Calculated properties

crystal, symmetry, system, theory, remark, ΔE_f [eV/atom], experiment
diplatinum silicide, I4/mmm, -, DFT-PBEsol, -, -0.75, "formation enthalpy = -190 kJ/mol (298.15 K, calorimetry)"
Nb2AsP, Pc, -, DFT-PBEsol, -, -0.92, -
gallium aluminum arsenide GaAl2As3, Immm, -, DFT (LDA), -, -0.20, -
YInTeSe, R3m, -, PET-OMat-S (machine-learned potential), -, -1.16, -
cobalt zinc telluride CoZnTe2, R3m, -, DFT-PBE, doubtful: it includes the strain energy of another functional's geometry, -0.07, -
In5P4Sb, I-4m2, -, PET-OMat-S (machine-learned potential), -, -0.18, -
YSc2N3, P-3m1, -, PET-OMat-S (machine-learned potential), -, -1.86, -
As2Se3, C2/m, -, DFT (LDA), doubtful: it includes the strain energy of another functional's geometry, -0.12, As2Se3 (phase not stated): formation enthalpy = -102.6 kJ/mol
luzonite-type InGa3P4, -, -, SCAN, -, -0.40, -
Si4SSe7, C2, -, DFT-PBEsol, doubtful: it includes the strain energy of another functional's geometry, -0.43, -
Fe2CoCu intermetallic, Pmmm, -, revPBE, doubtful: it includes the strain energy of another functional's geometry, 0.08, -
Ta2MoCo intermetallic, Fm-3m, -, DFT-PBEsol, -, -0.13, -
barium tetrafluorostannate, P4/nmm, -, PBE+D3(BJ), -, -3.14, -
α-calcium digermanide, -, -, PBE+D3(BJ), doubtful: it includes the strain energy of another functional's geometry, -0.54, -
YNbO4, P2/c, -, DFT (r2SCAN), doubtful: it includes the strain energy of another functional's geometry, -3.46, -
iridium cobalt silicide IrCoSi2, P21, -, DFT-PBE, doubtful: it includes the strain energy of another functional's geometry, -0.54, -
La3Rh3Sn2Sb, Amm2, -, DFT (r2SCAN), doubtful: it includes the strain energy of another functional's geometry, -1.00, -
BiSb3Te2Se4, -, two-dimensional crystal, PET-OMAD-S (machine-learned potential), -, -0.21, -
PbPTe3, R-3, -, rev-vdW-DF2, -, -0.05, -
TaGeSi, P3212, -, DFT (r2SCAN), doubtful: it includes the strain energy of another functional's geometry, -0.31, -
In2Ga3As2N3, C2, -, DFT-PBE, doubtful: it includes the strain energy of another functional's geometry, -0.07, -
CsGeBr2Cl, Cm, -, PET-OMat-S (machine-learned potential), -, -1.35, -
Ag3Au3In2 intermetallic, Pmm2, -, r2SCAN+rVV10, doubtful: it includes the strain energy of another functional's geometry, -0.02, -
GeSiP2, Cm, "two-dimensional crystal, 1-layer", PET-OMat-S+D3(BJ) (machine-learned potential), -, 0.00, -
In3Ga3AsSb5, Cm, -, DFT (r2SCAN), -, -0.24, -
Cs2Pb2I5Br, I4/mmm, -, PBE+D3(BJ), doubtful: it includes the strain energy of another functional's geometry, -1.30, -
Fe2SSe, P4mm, -, DFT-PBE, doubtful: it includes the strain energy of another functional's geometry, -0.37, -
BiSbTe3, P21/m, "two-dimensional crystal, 1-layer", PET-MAD-S 1.6+D3(BJ) (machine-learned potential), -, -0.16, -
TiTaGe2Si2, C2, -, DFT-PBE, doubtful: it includes the strain energy of another functional's geometry, -0.36, -
InGaAl2Sb4, R3m, -, PET-MAD-S 1.6 (machine-learned potential), -, -0.24, -
zirconium scandium ruthenium phosphide Zr2ScRu3P3, Amm2, -, DFT-PBE, -, -1.14, -
spinel cadmium indate, Fd-3m, -, DFT (LDA), -, -1.65, -